AgPt7 in Fm-3m by GFN1-xTB (tight binding) => mean atomic volume 17 Å3/atom
Gd2S3-type scandium(III) oxide in Pnma by DFT (PBE) => mean atomic volume 11 Å3/atom; vs experiment: Sc2O3 (Ia-3): volume 11.89 Å³/atom (296 K, diffraction)
Co3NiGe2Si2 in Pm by DFT (PBE) => mean atomic volume 13 Å3/atom
In2BrI in Cm, +1% biaxial strain in the (001) plane by PET-OMAD-S (machine-learned potential) => mean atomic volume 33 Å3/atom
InAg in P-6m2, +1.5% strain applied along the [11-20] axis by r2SCAN meta-GGA => mean atomic volume 21 Å3/atom
WMo3N4 in C2/m, -2.4% biaxial strain in the (100) plane by DFT (PBEsol) => mean atomic volume 10 Å3/atom
Ga3PAs2 in Imm2 by DFT (PBEsol) => mean atomic volume 22 Å3/atom
TaVO5 in Pmn21, +1.6% biaxial strain in the (010) plane by PET-OMAD-S+D3(BJ) (machine-learned potential) => mean atomic volume 13 Å3/atom; vs experiment: unstrained TaVO5 (Pnma): volume 16.19 Å³/atom (diffraction)
Ni4TbSi in Cmmm, biaxially strained by -1% in the (001) plane by DFT (PBE) => mean atomic volume 14 Å3/atom
Al7Co in P-6m2 by PET-OMat-S (machine-learned potential) => mean atomic volume 15 Å3/atom
57R-silicon carbide in R3m by EDIP (force field) => mean atomic volume 10 Å3/atom; vs experiment: SiC (P3m1): volume 10.33 Å³/atom (diffraction)
SrSc2HfO6 in Imm2, -1.5% biaxial strain in the (001) plane by MACE-MPA-0+D3(BJ) (machine-learned potential) => mean atomic volume 12 Å3/atom